Simulation summary

compound; symmetry; case; theory; remark; result; expt.
TiHf2S6; -; v_Ti× defect in a sheet, 36 atoms per supercell; HISS; -; "theoretical maximum gap around the Fermi energy 0.777 eV; maximum local spin moment 0.513 μ_B"; -
PbB4O7 (lead tetraborate); Pmn2_1, No. 31; S_O defect (site 1 of 4), 1-in-28 replacement; HSE; -; "theoretical maximum gap around the Fermi energy 4.692 eV; theoretical gap between the highest occupied and lowest unoccupied levels 4.692 eV"; -
In2GaAs3; P21; -; B3PW91; -; "theoretical maximum gap around the Fermi energy 0.868 eV; theoretical gap between the highest occupied and lowest unoccupied levels 0.868 eV"; -
scheelite-type ScVO4; I41/a; Te substituting for Sc, 1 in 10; DD-r2SCANH; doubtful: the run may have ended in a false, metastable or unconverged electronic or spin state; "theoretical maximum gap around the Fermi energy 2.565 eV; theoretical gap between the highest occupied and lowest unoccupied levels 0.000 eV; maximum local spin moment 0.207 μ_B"; undoped ScVO4 (I41/amd): optical gap = 3.49 eV (77 K, lowest band of the luminescence excitation spectrum)
wurtz-stannite CdAg2GeS4; -; -; r2SCAN+D3(BJ)-ATM; -; "theoretical maximum gap around the Fermi energy 1.108 eV; theoretical gap between the highest occupied and lowest unoccupied levels 1.108 eV"; CdAg2GeS4 (Pna21): band gap = 2.32 eV (UV/vis/NIR diffuse reflectance)
GaHgTeI; -; Hg_I× defect in a sheet, 36 atoms per supercell; HSE; -; "theoretical maximum gap around the Fermi energy 2.344 eV; theoretical gap between the highest occupied and lowest unoccupied levels 0.000 eV"; -
BiTl2NaI6; R3, No. 146; Te_I defect (site 1 of 2), 1-in-18 replacement; DD-RSH-CAM; -; "theoretical maximum gap around the Fermi energy 1.703 eV; theoretical gap between the highest occupied and lowest unoccupied levels 1.606 eV; net magnetic moment of the simulation cell (spin only) 1 μ_B; maximum local spin moment 0.462 μ_B"; -
PbCs2O2; P-1, No. 2; -; HSE; -; "theoretical maximum gap around the Fermi energy 2.684 eV; theoretical gap between the highest occupied and lowest unoccupied levels 2.684 eV"; -
CdAl2SnO6; R3; Tl substituting for Cd, 1 in 7; DFT-LDA; doubtful: the moment doesn't fit the electron count, so bands are partly filled on this k-mesh; "theoretical maximum gap around the Fermi energy 1.788 eV; theoretical gap between the highest occupied and lowest unoccupied levels 0.000 eV"; -
ilmenite-type ZnGeO3; R-3; Ni substituting for Zn, 1 in 8; TASK; -; "theoretical maximum gap around the Fermi energy 2.876 eV; theoretical gap between the highest occupied and lowest unoccupied levels 2.876 eV"; -
AlInZnTe4; I-4, No. 82; Ge_Al defect, 1-in-5 replacement; DD-r2SCANH; -; "theoretical maximum gap around the Fermi energy 0.902 eV; theoretical gap between the highest occupied and lowest unoccupied levels 0.876 eV; net magnetic moment of the simulation cell (spin only) 1 μ_B; maximum local spin moment 0.118 μ_B"; -
Sn2TiZr2Se10; P3m1, No. 156; -; HSE06+D3(BJ); -; "theoretical maximum gap around the Fermi energy 0.770 eV; theoretical gap between the highest occupied and lowest unoccupied levels 0.770 eV"; -
Cu2LiKCl4; I222, No. 23; v_Cl× defect, 32 atoms per supercell; GGA-PBEsol; -; "theoretical maximum gap around the Fermi energy 0.991 eV; theoretical gap between the highest occupied and lowest unoccupied levels 0.287 eV"; -
Al3GaP2As2; R3m, No. 160; v_P× defect (next to 3 Al and 1 Ga), 32 atoms per supercell; r²SCAN; -; "theoretical maximum gap around the Fermi energy 0.659 eV; theoretical gap between the highest occupied and lowest unoccupied levels 0.000 eV"; -
PbCdI4; C2/m; -; r2SCAN+D3(BJ); -; "theoretical maximum gap around the Fermi energy 2.426 eV; theoretical gap between the highest occupied and lowest unoccupied levels 2.426 eV"; -
Hg3S2Se; Cm; -; HSE; -; "theoretical maximum gap around the Fermi energy 0.239 eV; theoretical gap between the highest occupied and lowest unoccupied levels 0.239 eV"; -
MnHgF6; R-3, No. 148; -; r²SCAN; -; "theoretical maximum gap around the Fermi energy 2.776 eV; theoretical gap between the highest occupied and lowest unoccupied levels 2.776 eV"; -
Sr5CaO6; C2/m; P substituting for O (site 2 of 2), 1 in 24; GW (G0W0@r2SCAN); doubtful; theoretical maximum gap around the Fermi energy 2.002 eV; -
Ta2Ba3O8; R-3m, No. 166; -; HSE12; -; "theoretical maximum gap around the Fermi energy 6.546 eV; theoretical gap between the highest occupied and lowest unoccupied levels 6.546 eV"; -
CrVO4-type InPO4; Cmcm; Ga substituting for In, 1 in 8; HSE; -; "theoretical maximum gap around the Fermi energy 4.541 eV; theoretical gap between the highest occupied and lowest unoccupied levels 4.541 eV"; undoped InPO4 (orthorhombic, Cmcm): band gap = 4.5 eV
In2PAs; Cc; -; sX-LDA; -; "theoretical maximum gap around the Fermi energy 0.438 eV; theoretical gap between the highest occupied and lowest unoccupied levels 0.438 eV"; -
Eu2OI2; Ibam, No. 72; -; PBE0; -; "theoretical maximum gap around the Fermi energy 2.115 eV; theoretical gap between the highest occupied and lowest unoccupied levels 2.115 eV; maximum local spin moment 6.798 μ_B"; -
Zn2Sn3CdO6; Pm, No. 6; Cd_i× defect, 24 atoms per supercell; GW (G0W0@PBEsol); -; "theoretical maximum gap around the Fermi energy 0.632 eV; theoretical gap between the highest occupied and lowest unoccupied levels 0.632 eV"; -
Pb4SeTe3; Cmmm, No. 65; -; HSE; -; "theoretical maximum gap around the Fermi energy 0.891 eV; theoretical gap between the highest occupied and lowest unoccupied levels 0.891 eV"; -
Mn2SCl2; C2/m, No. 12; v_Cl× defect, 30 atoms per supercell; HSE; -; "theoretical maximum gap around the Fermi energy 3.289 eV; theoretical gap between the highest occupied and lowest unoccupied levels 0.000 eV"; -
Hg2NaKBr6; R-3, No. 148; -; HSE; -; "theoretical maximum gap around the Fermi energy 3.215 eV; theoretical gap between the highest occupied and lowest unoccupied levels 3.215 eV"; -
orthorhombic BeSiN2; Pna21; -; r²SCAN; -; "theoretical maximum gap around the Fermi energy 5.801 eV; theoretical gap between the highest occupied and lowest unoccupied levels 5.801 eV"; -
BaZnOS (barium zinc oxysulfide); Pca2_1, No. 29; S_i× defect, 32 atoms per supercell; r²SCAN; -; "theoretical maximum gap around the Fermi energy 2.443 eV; theoretical gap between the highest occupied and lowest unoccupied levels 2.443 eV"; undoped BaZnOS (Cmcm): optical gap = 3.9 eV (give or take 0.3, at an unstated temperature, by diffuse-reflectance spectroscopy)
moganite (SiO2); C2/c; -; DD-RSH-CAM; -; "theoretical maximum gap around the Fermi energy 10.94 eV; theoretical gap between the highest occupied and lowest unoccupied levels 10.94 eV"; SiO2 (amorphous, fused silica): band gap = 9.0 eV (298 K)
WCl2Br2; Immm; neutral W-on-Br antisite (site 1 of 2), 30-atom cell; SCAN+rVV10; doubtful; theoretical maximum gap around the Fermi energy 0.344 eV; -
SnGe5Si2; I-4, No. 82; Pb_Sn defect, 1-in-5 replacement; r2SCAN+rVV10; -; "theoretical maximum gap around the Fermi energy 0.435 eV; theoretical gap between the highest occupied and lowest unoccupied levels 0.435 eV"; -
Zn6S3Se2Te; P3m1, No. 156; -; GW (G0W0@PBEsol); -; "theoretical maximum gap around the Fermi energy 1.044 eV; theoretical gap between the highest occupied and lowest unoccupied levels 1.044 eV"; -